Benchmark for Pd3P (Pnma)

Density: calculated: PBEsol 10.19 g/cm³; PBE 9.72 g/cm³; r²SCAN 9.92 g/cm³ | experiment: 10.275 g/cm³ (x-ray)
Volume: calculated: r²SCAN 14.65 Å³/atom; MACE-MPA-0 (machine-learned potential) 14.98 Å³/atom; SevenNet-0 (machine-learned potential) 14.92 Å³/atom; PET-OMAD-S (machine-learned potential) 14.2 Å³/atom; PBE 14.95 Å³/atom; PET-MAD-S 1.6 (machine-learned potential) 14.63 Å³/atom; PBEsol 14.27 Å³/atom | experiment: 14.35 Å³/atom (diffraction)
Band gap: calculated: AM05 0.00 eV; r²SCAN 0.00 eV; LDA 0.00 eV; PBEsol 0.00 eV; PBE 0.00 eV; revTPSS 0.00 eV; PW91 0.00 eV | experiment: 0 eV (Fe3C type, oP16, a metal, no gap)